First-principles data

| compound | symmetry | experiment | method | phonon-corrected volume V at room temperature from the r2SCAN meta-GGA [Å3/atom] |
|---|---|---|---|---|
| Zr4TlC2 | Cmcm, No. 63 | - | r²SCAN, at 300 K with vibrations | 17.63 |
| GaAs | - | volume 22.59 Å³/atom (diffraction) | r²SCAN, at 300 K with vibrations | 22.91 |